Calculated properties

Compound  Space group  System  Functional  Remark  Result  expt.
Br6 Cu1 Fe1 K2  #123  -  AM05  -  DOS near E_F (about ±0.2 eV) 0.633 states/eV per atom; spin polarization ratio near the Fermi energy -54.64 %; largest local magnetic moment (spin contribution) 3.477 μ_B  -
Ga1 Zn1  #123  -  PET-MAD-S 1.6 (machine-learned potential)  -  minimum optical phonon frequency ω_min at the Γ point (imaginary modes negative) 66.78 1/cm  -
LaIn3  Pm-3m  -  LDA  -  mass density 7.952 g/cm^3; mean nearest-neighbour distance 3.292 angstrom; unit cell dimension a 4.656 angstrom; average nearest-neighbor distance at the 12-coordinate La site 3.292 angstrom  a = 4.739 Å
B3 Cr2 W1  #38  -  PET-OMat-S (machine-learned potential)  without LO-TO splitting  highest optical phonon frequency at Γ 856 1/cm  -
C1 Hf4 N2  #119  -  PBE  -  DOS near E_F (about ±0.2 eV) 0.579 states/eV per atom  -
Mn1 Si2 V1  #4  uniaxial strain ∥ [010]: -3.6%  PBEsol  -  net magnetic moment μ 0.19 μ_B/atom  -
Cd1 Cu2 Mg1 O4  #160  -  vdW-DF-C09  -  net magnetic moment μ 0.00 μ_B/atom  -
MnO2  P42nm  +3% biaxial strain in the (001) plane, other dimensions held  r2SCAN  -  mean nearest-neighbour distance 1.886 angstrom; shortest O nearest-neighbour distance 1.886 angstrom; distance from oxygen to the furthest atom in its first coordination sphere 1.958 angstrom  -
Se2 Ta1  -  two-dimensional crystal, -1.2% equibiaxial in-plane strain  PBE+SOC  -  E_vac − E_F 5.32 eV  -
Fe1 Ni1 O6 Ti2  #146  -2% (0001) biaxial strain  PBE  -  average volume per atom 10.2 Å³ per atom  -
corundum-type Cr2O3  -  -  PBEsol  doubtful  direction-averaged hole mass m_h (harmonic mean) 2.522 m0  -
Pt  -  -  PBE  -  average volume per atom 15.6 Å³ per atom  volume = 15.09 Å³/atom (diffraction)
Ga2 Sb4 Se6 Te3  -  two-dimensional crystal, +1% equibiaxial in-plane strain  PBE+D3  -  calculated min. direct gap 0.584 eV  -
Hg3 Mg1 S8 Zn4  #6  uniaxial strain ∥ [100]: +1.5%  PBEsol  -  unit cell dimension a 6.942 angstrom; lattice constant b 3.907 angstrom; c-axis length 12.95 angstrom; mass density 5.407 g/cm^3; mean nearest-neighbour distance 2.381 angstrom; shortest Zn nearest-neighbour distance 2.308 angstrom  -
O4 Ti1 V1  #119  F222 starting geometry  PBE  -  net magnetic moment μ 0.17 μ_B/atom  -
B5 N8 Sc3  #156  -  r2SCAN+D3(BJ)  -  mass density 3.113 g/cm^3; mean nearest-neighbour distance 1.756 angstrom; unit cell dimension a 2.670 angstrom; c-axis length 26.01 angstrom; average first-shell bond length around the Sc site 2.097 angstrom  -